First-principles data

GGA-PBEsol run on VNbAs2Cl2 (P2/m) finished: average DOS within approximately ±0.4 eV of the Fermi level = 0.440 states/eV per atom, maximum site-projected spin moment = 1.496 Bohr magnetons
PBE+U run on monoclinic SeVO4F (No. 15) finished: lattice parameter along the a axis = 7.653 angstrom, cell length b = 7.647 angstrom, cell parameter along the c axis = 7.587 angstrom, interaxial angle β in the conventional cell = 119.6 degrees
LDA run on Sr2AlNbO6 (P4/mmm), -1.6% biaxial strain in the (001) plane finished: lattice parameter along the a axis = 3.827 angstrom, cell parameter along the c axis = 7.785 angstrom, calculated density = 5.697 g/cm3, mean nearest-neighbour (NN) spacing = 2.046 angstrom, strain along the (001) plane normal = 1.127 %
GGA-PBE run on rhombohedral NaAgClBr (No. 160), +3% equibiaxial strain in (0001), other strain components zero finished: calculated smallest direct gap = 2.192 eV
LAK run on 2H-tungsten disulfide (No. 194) finished: calculated band gap = 1.19 eV; vs lab value: band gap 1.4 eV (2H, bulk, indirect)
GGA-PBE run on orthorhombic GePbCSn (No. 25) finished: average DOS within approximately ±0.2 eV of the Fermi level = 0.373 states/eV per atom, mean carrier speed at the Fermi energy = 6.022 10⁵ m/s
rev-vdW-DF2 run on rhombohedral TlScSe2 (No. 166) finished: orientationally averaged effective hole mass (harmonic average) = 0.234 mₑ
GGA-PBE run on WMoO6, sheet, -1.2% uniaxial strain along a shortest lattice vector finished: lattice parameter along the a axis = 3.679 angstrom, cell length b = 3.863 angstrom, mean nearest-neighbour (NN) spacing = 1.782 angstrom, vertical height h between the lowest and highest atoms = 6.494 angstrom, shortest center-to-vertex distance in the Mo coordination polyhedron = 1.679 angstrom, maximum distance from Mo to its first-shell neighbors = 2.123 angstrom
PET-OMat-S (machine-learned potential) run on ThAu2Al2 (P4/nmm), -0.75% biaxial strain in the (110) plane (remark: without LO-TO splitting) finished: top zone-centre optical mode = 340 cm^-1
GGA-PBEsol run on wurtzite CdS (P63mc) finished: bulk modulus K = 62 GPa; vs lab value: bulk modulus 62.7 GPa (greenockite, single crystal, 298 K, adiabatic)
LAK run on monoclinic ordered Si0.5Ge2.5P4 (No. 6) (remark: doubtful: the gap is so narrow that the bands may be inverted) finished: electron effective mass = 0.35 mₑ
PBE0 run on orthorhombic ordered Ge0.25Si0.75 (No. 42) finished: calculated smallest direct gap = 1.608 eV
PBE+D3 run on orthorhombic magnesium metasilicate (No. 44), initial symmetry: Cm (No. 8) finished: V/N = 8.8 A^3/atom; vs lab value: MgSiO3 (Pbca): volume 10.41 Å³/atom (diffraction)
HSE06@PBE run on rhombohedral ZrSiC2 (No. 160) finished: calculated band gap = 1.79 eV
PET-MAD-S 1.6 (machine-learned potential) run on cubic Ba3GeSe4 (No. 221) finished: formation enthalpy = -1.74 eV atom⁻¹
GGA-PBEsol run on TaTi3Si4 (Pmmm), -3% uniaxial strain along [100] finished: maximum distance from Si to its first-shell neighbors = 2.919 angstrom, mean ε_trans = 1.020 %
GGA-PBEsol run on trigonal nickel metaphosphate (No. 162) (remark: not the ground state) finished: G_Hill = 128.4 GPa, Hill-averaged Young's modulus = 319.4 GPa, second-order elastic constant C11 = 525.6 GPa, second-order elastic constant C12 = 174.6 GPa, second-order elastic constant C13 = 79.23 GPa, second-order elastic constant C33 = 277.2 GPa
WC run on palmierite-type strontium orthovanadate finished: electron effective mass = 1.97 mₑ
RPBE run on orthorhombic ordered W0.5Mo1.5IrPt (No. 25), +3.6% [010] uniaxial strain, lateral dimensions fixed finished: calculated band gap = 0.00 eV
PET-OMat-S (machine-learned potential) run on monoclinic ordered In0.5Ga0.5AlO3 (No. 8), +0.5% uniaxial deformation along [001] (remark: doubtful: it relaxed to a cell whose proportions differ from the given one's by over 8%) finished: V/N = 11.0 A^3/atom
r²SCAN run on tetragonal SrPd2As2 (No. 139) (remark: without LO-TO splitting) finished: top zone-centre optical mode = 197 cm^-1
GGA-PBEsol run on monoclinic PbTe2O5 (No. 14) finished: calculated density = 6.424 g/cm3, mean nearest-neighbour (NN) spacing = 1.935 angstrom, lattice parameter along the a axis = 4.618 angstrom, cell length b = 10.05 angstrom, cell parameter along the c axis = 12.72 angstrom, interaxial angle β in the conventional cell = 108.2 degrees
PET-OMat-S (machine-learned potential) run on trigonal ordered In0.875Al0.125As0.375Sb0.625 (No. 156) finished: second-order elastic constant C44 = 17.14 GPa
GGA-PBE run on MgZn3O4 (P3m1), +1% biaxial strain in the (0001) plane finished: calculated band gap = 1.14 eV; vs lab value: MgZn3O4 (alloy, P63mc): band gap 3.83 eV (film, optical absorption)
HSE03 run on Sc3InAlN5 (Cm), on the lattice of Sc3GaAlN5 finished: calculated smallest direct gap = 2.253 eV
LDA run on V6BiSb (P-6m2) finished: calculated band gap = 0.00 eV
PET-OMAD-S (machine-learned potential) run on hexagonal MgBi (No. 187), +1% equibiaxial strain in (0001) finished: strain energy per atom = 0.633 meV per atom, mean biaxial stress (tension positive) = 0.379 GPa
r²SCAN run on tetragonal ThSbTe (No. 129), +1.5% equibiaxial strain in (001), other strain components zero finished: average DOS within approximately ±0.2 eV of the Fermi level = 0.386 states/eV per atom, strain energy per atom = 6.395 meV per atom, mean biaxial stress (tension positive) = 2.251 GPa
GGA-PBE run on trigonal TaSSe (No. 164), 10% unlike-species pairs, P-3m1 ordering (remark: doubtful) finished: average DOS within approximately ±0.4 eV of the Fermi level = 0.640 states/eV per atom
HSE06@PBE run on GeBi2Te4, atomically thin sheet, +1% in-plane uniaxial strain perpendicular to the shortest lattice vector finished: calculated band gap = 0.68 eV
HSE06@PBE run on InGaO3 (R3c), +4.5% uniaxial strain along [0001] finished: calculated band gap = 3.11 eV; vs lab value: unstrained InGaO3 (β-Ga2O3 type, C2/m): band gap 3.3 eV (approximate)
r²SCAN run on NiPS3 (C2/m), +0.5% biaxial strain in the (001) plane finished: net magnetization = 0.00 μB per atom